Calculated properties

According to PW91, Mo1 N1 W1 (R3m) has a density of states within about 0.2 eV of the Fermi level of 0.547 states/eV per atom and a mean Fermi velocity of 4.034 10⁵ m/s.
When K (bcc, Im-3m) is measured, the plasma energy is 3.72 eV (optical). According to DFT-r2SCAN, elemental potassium (Fm-3m) has a density of states within about 0.2 eV of the Fermi level of 0.730 states/eV per atom, a mean Fermi velocity of 8.620 10⁵ m/s, a Drude plasma energy (mean over directions) of 4.239 eV and a resistivity times mean free path, ρλ (mean over directions) of 22.99 10⁻¹⁶ Ω m².
According to LAK, A15 V3Sb (remark: doubtful) has a density of states within about 0.2 eV of the Fermi level of 0.432 states/eV per atom.
According to DFT-PBE, antimony monoiodide (P63/mmc) has a density of states within about 0.2 eV of the Fermi level of 0.597 states/eV per atom.
At the r2SCAN+D3(BJ) level, CaGaO (P4/nmm) (remark: doubtful) shows a density of states within about 0.2 eV of the Fermi level of 0.216 states/eV per atom.
At the LDA (VWN) level, Hf1 N3 Ti2 (I4/mmm) shows a density of states within about 0.2 eV of the Fermi level of 0.355 states/eV per atom.
When NbN (Fm-3m) is measured, the plasma energy is 10.6 eV (film, ellipsometry). According to DFT-r2SCAN, δ′-niobium(III) nitride (P63/mmc) (-1% biaxial strain in the (0001) plane) has a density of states within about 0.2 eV of the Fermi level of 0.169 states/eV per atom, a mean Fermi velocity of 4.436 10⁵ m/s, a Drude plasma energy (mean over directions) of 3.012 eV, a Drude plasma energy (in the basal plane) of 2.819 eV, a Drude plasma energy (along c) of 3.365 eV and a resistivity times mean free path, ρλ (mean over directions) of 26.27 10⁻¹⁶ Ω m².
According to DFT (LDA), Al3 Co1 Cu1 (P3m1) has a density of states within about 0.2 eV of the Fermi level of 0.267 states/eV per atom.
According to DFT-r2SCAN, titanium trialuminide (P4/mmm) has a density of states within about 0.2 eV of the Fermi level of 0.710 states/eV per atom, a Drude plasma energy (mean over directions) of 5.276 eV, a Drude plasma energy (in the basal plane) of 5.205 eV, a Drude plasma energy (along c) of 5.417 eV, a resistivity times mean free path, ρλ (mean over directions) of 9.639 10⁻¹⁶ Ω m² and a resistivity times mean free path, ρλ (in the basal plane) of 9.910 10⁻¹⁶ Ω m².
At the DFT-PBE level, lanthanum hexaboride (Pm-3m) (-2.4% biaxial strain in the (001) plane) shows a density of states within about 0.2 eV of the Fermi level of 0.126 states/eV per atom, an energy relative to the unstrained cell of 19.52 meV/atom and a mean in-plane stress, positive in tension of -13.22 GPa.
According to AM05, La1 Ni2 P2 (I4/mmm) has a density of states within about 0.2 eV of the Fermi level of 0.360 states/eV per atom.
According to DFT-r2SCAN, AlB2-type yttrium diboride (P6/mmm) (at 6 GPa) has a density of states within about 0.2 eV of the Fermi level of 0.283 states/eV per atom, a mean Fermi velocity of 6.529 10⁵ m/s, a Drude plasma energy (mean over directions) of 5.300 eV, a Drude plasma energy (in the basal plane) of 5.518 eV, a Drude plasma energy (along c) of 4.837 eV and a resistivity times mean free path, ρλ (mean over directions) of 11.88 10⁻¹⁶ Ω m².